First-principles data

In the lab, LiCl (Fm-3m) shows a = 5.13 Å (cF8). Within optB88-vdW, rock-salt LiCl (Fm-3m) is found to have an a-axis lattice constant of 5.105 angstrom.
When As2Te3 (C2/m) is measured, the volume is 28.25 Å³/atom (diffraction). alpha-As2Te3 was studied in LAK, where its mean atomic volume equals 33.8 Å³ per atom.
rutile MnF2 (P42/mnm) was studied in r²SCAN+U (remark: the highest polar mode's), where its Γ-point TO mode frequency equals 358 cm^-1.
As measured, KHF2 (I4/mcm) has a highest zone-centre phonon of 1450 cm⁻¹ (infrared absorption between 90 and 293 K). alpha-KHF2 (I4/mcm) was studied in RPBE (remark: without LO-TO splitting), where its highest Γ-point phonon frequency equals 1322 cm^-1.
Experimentally, ZrSiS (P4/nmm) has a volume of 16.95 Å³/atom (diffraction). Within r²SCAN, ZrSiS (P4/nmm) is found to have a mean atomic volume of 17.1 Å³ per atom.
FeSb2O4 (P42/mbc) was studied in RPBE (remark: in its own antiferromagnetic order), where its net magnetization equals 0.00 Bohr magnetons per atom.
When Bi2S3 (Pnma) is measured, the bulk modulus is 36.6 GPa (pressure-volume equation of state). Within r²SCAN+D4, under hydrostatic pressure, bismuthinite (Bi2S3) (Pnma) is found to have an incompressibility of 31 GPa.
In the lab, LiYF4 (I41/a) shows a C33 of 156 GPa (ultrasonic), a C44 of 40.6 GPa (ultrasonic) and a C66 of 17.7 GPa (tetragonal, single crystal, 298 K). LiYF4 (I41/a) was studied in HSE06, where its second-order elastic constant C33 equals 165 GPa, its second-order elastic constant C44 equals 40.9 GPa and its second-order elastic constant C66 equals 26.3 GPa.